Zn2SeTe in P-4m2, -3.6% isotropic strain within the (001) plane; PBEsol on HSE06 bands with spin–orbit coupling; electron mobility at 300 K (mean over directions) 898.6 cm²/(V s); electron mobility at 300 K (in the strained plane, on average) 875.9 cm²/(V s); electron mobility at 300 K (normal to the strained plane) 943.9 cm²/(V s); hole mobility at 300 K (mean over directions) 270.5 cm²/(V s); hole mobility at 300 K (in the strained plane, on average) 320.3 cm²/(V s); hole mobility at 300 K (normal to the strained plane) 170.9 cm²/(V s)
fcc Ca in Fm-3m; DFT (r2SCAN); volume 43 Å³/atom; vs experimental value: volume 43.93 Å³/atom (298 K, diffraction)
cooperite (PtS), -2% isotropic strain within the (001) plane; GFN1-xTB (tight binding) (remark: doubtful: it relaxed to a cell whose proportions differ from the given one's by over 8%); energy relative to the unstrained cell 4.217 meV/atom; mean in-plane stress, positive in tension -1.813 GPa
Al2GaP3 in P3m1; PET-OMAD-S (machine-learned potential); volume 20 Å³/atom